Computed values

compound, symmetry, system, observed, method, calculated bandgap energy [eV]
LiInO2, I41/amd, -2.4% biaxial strain in the (001) plane, "LiInO2 (I41/amd): optical gap 4.0 eV (from a Tauc plot, at an unstated temperature, by diffuse reflectance, on a powder)", HSE06@PBE, 3.25